Computed values

crystal  symmetry  case  theory  result  expt.
AlB2-type HfB2  P6/mmm  at 7.5 GPa  r2SCAN  N(E) within ~0.2 eV of EF 0.093 states/eV per atom; isotropically averaged Drude plasma energy 4.908 eV; in-plane Drude plasma frequency 4.994 eV; Drude ħω_p (c-axis component) 4.732 eV; direction-averaged ρλ 21.39 10⁻¹⁶ Ω m²; product of resistivity and electron mean free path in the ab plane 20.69 10⁻¹⁶ Ω m²  -
rhombohedral sodium yttrium oxide (NaYO2)  R-3m, no. 166  -  HSE06@PBE  calculated lowest direct band-gap energy E_dir 6.094 eV  -
rock salt zirconium carbide  -  -  PET-OMAD-S (machine-learned potential)  mean atomic volume 12.7 Å³/atom  volume = 12.98 Å³/atom (298 K, diffraction)
hexagonal lanthanum lutetium oxide (LaLuO3)  P-6m2, no. 187  -  r2SCAN  mean atomic volume 20.0 Å³/atom  -